{"formula": "cadmium zinc telluride Cd₂Zn₅Te₇", "sg": "R3m, #160", "case": "+0.5% biaxial strain in the (0001) plane", "xc": "DFT-r2SCAN", "average volume per atom [A^3/atom]": 31}
{"formula": "copper beryllium selenide CuBeSe₂", "sg": "I4̄2d, #122", "xc": "PET-OMat-S (machine-learned potential)", "lowest optical-branch frequency at the BZ center (negative for an imaginary mode) [1/cm]": 77.86}
{"formula": "L12 PdCu₃", "experiment": "volume = 12.56 Å³/atom (diffraction)", "xc": "DFT (LDA)", "average volume per atom [A^3/atom]": 12}
{"formula": "Ag-Cu compound AgCu₂", "sg": "Cmcm, #63", "xc": "EAM (force field)", "G_VRH [GPa]": 27.96, "polycrystalline Young's modulus (Hill) [GPa]": 78.03, "Poisson's ratio ν_H in the Hill approximation": 0.396, "longitudinal sound velocity v_l (polycrystalline) [km s⁻¹]": 4.177, "S-wave velocity of the polycrystalline material [km s⁻¹]": 1.736, "Debye temperature derived from elastic moduli [K]": 242.5}
{"formula": "C₈H₂₄Cl₂AgN₄O₈", "sg": "P1̄, #2", "xc": "HSE06+D3(BJ)", "remark": "doubtful: it includes the strain energy of another functional's geometry", "heat of formation [eV/atom]": -0.2}
{"formula": "HfSn4S8Se2", "sg": "P3m1", "xc": "mBEEF", "remark": "doubtful: it includes the strain energy of another functional's geometry", "heat of formation [eV/atom]": -0.6}
{"formula": "Mg2ZnHgTe4", "sg": "Aem2", "xc": "DFT-r2SCAN", "heat of formation [eV/atom]": -0.7}
{"formula": "ordered Ba₀.₅Sr₀.₅RuO₃", "sg": "Imm2, #44", "case": "-0.75% uniaxial strain along [001]", "xc": "DFT-PBEsol", "computed VBM–CBM gap [eV]": 0.0}